Computed values

[r2SCAN] PbCdSSe (Pmm2): volume = 32.1 Å³ per atom
[PET-OMat-S (machine-learned potential)] K2Te3 (Pnma): volume = 39.5 Å³ per atom; vs observed: volume 37.70 Å³/atom (diffraction)
[SCAN] Ta2WMoSi8 (Cmm2): volume = 13.8 Å³ per atom
[PBE] Ru (Fm-3m): volume = 13.8 Å³ per atom; vs observed: Ru (P63/mmc): volume 13.55 Å³/atom (diffraction)